Calculated properties

* Cd3S2Te (space group R3m): DFT-r2SCAN volume 28.4 Å^3/atom
* In3Al2N2Sb3 (space group R3m): DFT-PBEsol volume 23.9 Å^3/atom
* Mg2AuIn (space group P4/mmm): PET-OMAD-S (machine-learned potential) volume 19.2 Å^3/atom
* HgSc2Se2Te2 (space group C2), +1.5% isotropic strain within the (001) plane: SevenNet-0 (machine-learned potential) volume 34.8 Å^3/atom
* CdGa4P4Se (space group R3m), -1% uniaxial strain along [0001]: MACE-MPA-0 (machine-learned potential) volume 22.3 Å^3/atom
* InGa2N3 (space group Imm2): DFT-PBEsol volume 12.6 Å^3/atom
* 2H-tantalum disulfide, -3% isotropic strain within the (0001) plane: rVV10 volume 18.8 Å^3/atom [lab value: unstrained TaS2 (P63/mmc): volume = 19.18 Å³/atom (diffraction)]
* moganite (silica), -1.5% isotropic strain within the (100) plane: r2SCAN+rVV10 volume 11.8 Å^3/atom [lab value: unstrained SiO2 (C2/c): volume = 12.67 Å³/atom (298 K, diffraction)]
* Ba2SrCaSe4 (space group P2/m): AM05 volume 31.7 Å^3/atom
* Fr2CuCl5 (space group P4/mmm): DFT-HSE06 volume 35.6 Å^3/atom
* KCuO (space group I4/mmm): SevenNet-l3i5 (machine-learned potential) volume 20.3 Å^3/atom [lab value: volume = 19.82 Å³/atom (diffraction)]
* Cs3H2F (space group Immm): PBEsol+D3(BJ) volume 27.1 Å^3/atom
* GaAl7N4As4 (space group R3m): DFT-PBEsol volume 15.9 Å^3/atom
* SrZnInGa2 (space group C2): DFT-r2SCAN volume 22.3 Å^3/atom
* YAsS2 (space group Cm): DFT-PBEsol volume 26.1 Å^3/atom
* Sr2CaO3 (space group P-3m1): rigid-ion Morse (force field) volume 15.8 Å^3/atom